Crystal & Symmetry & Case & expt. & Functional & Result \\
\hline
(110) ordered Ta0.5Nb0.5C surface & P4/mmm, #123 & 4.4 Å film & - & r²SCAN & work function φ 3.21 eV \\
tantalum vanadium carbide (TaVC) & P-3m1, #164 & Mo_V defect, 1 in 8 & - & DFT-LDA & density of electronic states g(E) within roughly 0.4 eV on either side of the Fermi level 0.465 states/eV per atom \\
Cd2HfTiO6 & R3 & - & - & GGA-PBEsol & ρ 7.649 g/cc; average distance from each atom to its closest neighbor 2.019 Å; a-axis length 5.435 Å; lattice constant c 13.93 Å; mean interatomic distance between hafnium and its 6 nearest neighbouring atoms 2.079 Å; mean interatomic distance between titanium and its 6 nearest neighbouring atoms 1.978 Å \\
Ca-Mg compound CaMg3 & Fm-3m, #225 & - & - & r²SCAN & density of electronic states g(E) within roughly 0.4 eV on either side of the Fermi level 0.480 states/eV per atom \\
Al3Ga2As3Sb2 & Cm, #8 & - & - & GGA-PBE & mean atomic volume 26.2 Å3/atom \\
(10-10) Pb6S5Se surface & P-3m1, #164 & 3.6 Å film & - & HSE06@PBE & ionization energy 4.95 eV \\
NiAl & R-3m & - & - & PW91 & density of electronic states g(E) within roughly 0.4 eV on either side of the Fermi level 0.441 states/eV per atom \\
Ti-Ag compound Ti2Ag & I4/mmm, #139 & In_Ag defect, 1 in 9 & - & GGA-PBEsol & density of electronic states g(E) within roughly 0.4 eV on either side of the Fermi level 0.825 states/eV per atom \\
(111) cuprite-type Ag2O surface & Pn-3m, #224 & 8.0 Å film & - & DFT-LDA & electron affinity (EA) 4.78 eV \\
Al6As5Sb & P3m1, #156 & Ge_As defect (site 2 of 5), 1 in 20 & - & MACE-MPA-0 (machine-learned potential) & substitution energy E_sub 1.43 eV \\
Pt-Ag-Cu compound PtAgCu2 & Pmm2, #25 & - & - & r²SCAN & mean atomic volume 14.0 Å3/atom \\
ilmenite (FeTiO3) & - & Co_Fe defect, 1 in 8 & - & r2SCAN+rVV10 & density of electronic states g(E) within roughly 0.4 eV on either side of the Fermi level 0.252 states/eV per atom; spin polarisation in the vicinity of the Fermi level -99.47 %; net magnetic moment of the simulation cell (spin only) 31 μ_B; largest single-site spin moment (m_max) 3.524 μ_B \\
TiHfN2Cl2 & P21/m, #11 & - & - & HSE & calculated energy band gap 2.14 eV \\
Fe & Fm-3m & - & Fe (Im-3m): Young's modulus = 212 GPa (polycrystal, 293 K, flexural resonance), Poisson's ratio = 0.3 (polycrystalline average); Fe (α bcc, Im-3m): shear modulus = 82 GPa & PET-OMat-S (machine-learned potential) & G_VRH 99.82 GPa; Hill Young's modulus E_H 229.0 GPa; C11 168.0 GPa; C12 78.18 GPa; C44 169.0 GPa; polycrystalline Poisson's ratio ν (Hill average) 0.147 \\
Zr2CS MAX phase & P63/mmc, #194 & - & - & r²SCAN & density of electronic states g(E) within roughly 0.4 eV on either side of the Fermi level 0.191 states/eV per atom \\
Al-Cu compound AlCu & - & slab model of the (100) surface, about 9 Å thick & - & GGA-PBEsol & calculated energy band gap 0.00 eV \\